Computed values

Q: What does DFT-r2SCAN give for L12 Ni3Pt [Pm-3m]?
A: The dω/dP of the highest-frequency phonon is 2.8 cm-1/GPa, the −d ln ω_max/d ln V is 2.38, the lowest mode gamma of vibrations at 50 cm-1 or higher is 2.1 and the K is 224 GPa.

Task: estimate the DFT-r2SCAN result for LaGe5 [Immm].
Answer: dω/dP of the highest-frequency phonon 3.2 cm-1/GPa, −d ln ω_max/d ln V 1.05, lowest mode gamma of vibrations at 50 cm-1 or higher 0.6 and K 74 GPa

Q: What does DFT-r2SCAN give for orthorhombic yttrium aluminum nitride YAl2N3 [Cmc21]?
A: The dω/dP of the highest-frequency phonon is 6.0 cm-1/GPa, the −d ln ω_max/d ln V is 1.39, the lowest mode gamma of vibrations at 50 cm-1 or higher is 0.0 and the K is 176 GPa.

Experimentally, MgAl2O4 (Cmcm) has a bulk modulus of 219 GPa (powder, synchrotron X-ray diffraction in a diamond anvil cell).
Q: What does DFT-r2SCAN give for calcium titanate-type magnesium aluminum oxide?
A: The dω/dP of the highest-frequency phonon is 4.6 cm-1/GPa, the −d ln ω_max/d ln V is 1.24, the lowest mode gamma of vibrations at 50 cm-1 or higher is 0.89 and the K is 218 GPa.

Task: estimate the DFT-r2SCAN result for monoclinic copper(II) pyroarsenate [C2/c].
Answer: dω/dP of the highest-frequency phonon 2.9 cm-1/GPa, −d ln ω_max/d ln V 0.19 and K 60 GPa

Task: estimate the r²SCAN+rVV10 result for orthorhombic BaCuLaSe2Te [Cmcm].
Answer: dω/dP of the highest-frequency phonon 3.0 cm-1/GPa, −d ln ω_max/d ln V 0.60, lowest mode gamma of vibrations at 50 cm-1 or higher 0.5 and K 37 GPa

In the lab, Ge3N4 (Fd-3m) shows a bulk modulus of 295 GPa (γ, spinel, equation of state).
Q: What does DFT-r2SCAN give for gamma-germanium(IV) nitride [Fd-3m]?
A: The dω/dP of the highest-frequency phonon is 5.4 cm-1/GPa, the −d ln ω_max/d ln V is 1.58, the lowest mode gamma of vibrations at 50 cm-1 or higher is 0.88 and the K is 247 GPa.

Experiment gives MnFe2O4 (Fd-3m) a bulk modulus of 185 GPa (spinel).
Q: What does r²SCAN+U give for spinel Mn ferrite [Fd-3m]?
A: The dω/dP of the highest-frequency phonon is 4.2 cm-1/GPa, the −d ln ω_max/d ln V is 1.15, the lowest mode gamma of vibrations at 50 cm-1 or higher is -0.3 and the K is 172 GPa.

Task: estimate the r²SCAN+rVV10 result for tetragonal potassium μ-oxo-bis(pentachlororuthenate(IV)) [I4/mmm].
Answer: dω/dP of the highest-frequency phonon 9.3 cm-1/GPa, −d ln ω_max/d ln V 0.20, lowest mode gamma of vibrations at 50 cm-1 or higher 0.0 and K 21 GPa

Q: What does r²SCAN+rVV10 give for orthorhombic chromium antimony trisulfide [Pnma]?
A: The dω/dP of the highest-frequency phonon is 3.8 cm-1/GPa, the −d ln ω_max/d ln V is 0.49, the lowest mode gamma of vibrations at 50 cm-1 or higher is 0.0 and the K is 47 GPa.

Q: What does r²SCAN+rVV10 give for cubic ordered In0.25Al0.75Sb [P-43m]?
A: The dω/dP of the highest-frequency phonon is 6.6 cm-1/GPa, the −d ln ω_max/d ln V is 1.09, the lowest mode gamma of vibrations at 50 cm-1 or higher is -2.3 and the K is 54 GPa.

Q: What does DFT-r2SCAN give for kravtsovite (Ag2PdS)?
A: The dω/dP of the highest-frequency phonon is 5.6 cm-1/GPa, the −d ln ω_max/d ln V is 1.30, the lowest mode gamma of vibrations at 50 cm-1 or higher is -0.02 and the K is 78 GPa.

Task: estimate the DFT-r2SCAN result for TiW3 [P4/mmm].
Answer: dω/dP of the highest-frequency phonon 1.9 cm-1/GPa, −d ln ω_max/d ln V 1.60, lowest mode gamma of vibrations at 50 cm-1 or higher 1.2 and K 259 GPa

Experiment gives BN (P63mc) a bulk modulus of 400 GPa (wurtzite, 300 K).
Task: estimate the DFT-r2SCAN result for w-BN [P63mc].
Answer: dω/dP of the highest-frequency phonon 1.9 cm-1/GPa, −d ln ω_max/d ln V 0.63, lowest mode gamma of vibrations at 50 cm-1 or higher 0.23 and K 392 GPa

Q: What does DFT-r2SCAN give for bismuth iridate pyrochlore?
A: The dω/dP of the highest-frequency phonon is 5.3 cm-1/GPa, the −d ln ω_max/d ln V is 1.67, the lowest mode gamma of vibrations at 50 cm-1 or higher is 0.73 and the K is 205 GPa.

Q: What does DFT-r2SCAN give for cubic yttrium magnesium oxide Y3MgO [Pm-3m]?
A: The dω/dP of the highest-frequency phonon is 10.7 cm-1/GPa, the −d ln ω_max/d ln V is 2.22, the lowest mode gamma of vibrations at 50 cm-1 or higher is 0.2 and the K is 73 GPa.

Task: estimate the r²SCAN+U result for monoclinic Fe3O14P4Sr [P21/c].
Answer: dω/dP of the highest-frequency phonon 5.8 cm-1/GPa, −d ln ω_max/d ln V 0.45, lowest mode gamma of vibrations at 50 cm-1 or higher 0.18 and K 94 GPa

Q: What does r²SCAN+rVV10 give for tetragonal Ba5FSb3 [I4/mcm]?
A: The dω/dP of the highest-frequency phonon is 10.3 cm-1/GPa, the −d ln ω_max/d ln V is 1.25, the lowest mode gamma of vibrations at 50 cm-1 or higher is 0.2 and the K is 30 GPa.

Task: estimate the r²SCAN+rVV10 result for monoclinic zirconium triselenide [P21/m].
Answer: dω/dP of the highest-frequency phonon -1.3 cm-1/GPa, −d ln ω_max/d ln V -0.14, lowest mode gamma of vibrations at 50 cm-1 or higher -0.15 and K 34 GPa

Task: estimate the DFT-r2SCAN result for Fe3Ge [Fm-3m].
Answer: dω/dP of the highest-frequency phonon 2.7 cm-1/GPa, −d ln ω_max/d ln V 1.48, lowest mode gamma of vibrations at 50 cm-1 or higher 1.48 and K 155 GPa

Measurements on SiC (P63mc) find a bulk modulus of 220 GPa (4H, 300 K, adiabatic, from measured elastic constants).
Task: estimate the DFT-r2SCAN result for 4H-silicon carbide.
Answer: dω/dP of the highest-frequency phonon 4.4 cm-1/GPa, −d ln ω_max/d ln V 1.07, lowest mode gamma of vibrations at 50 cm-1 or higher -0.04 and K 228 GPa

Q: What does DFT-r2SCAN give for Y3Ag2Al7 [R-3m]?
A: The dω/dP of the highest-frequency phonon is 7.8 cm-1/GPa, the −d ln ω_max/d ln V is 1.74, the lowest mode gamma of vibrations at 50 cm-1 or higher is 1.02 and the K is 92 GPa.

Task: estimate the r²SCAN+rVV10 result for skippenite (Bi2TeSe2) [R-3m].
Answer: dω/dP of the highest-frequency phonon 3.1 cm-1/GPa, −d ln ω_max/d ln V 0.54, lowest mode gamma of vibrations at 50 cm-1 or higher 0.3 and K 30 GPa

Task: estimate the DFT-r2SCAN result for tetragonal InPS4 [I-4].
Answer: dω/dP of the highest-frequency phonon 6.8 cm-1/GPa, −d ln ω_max/d ln V 0.27, lowest mode gamma of vibrations at 50 cm-1 or higher 0.15 and K 21 GPa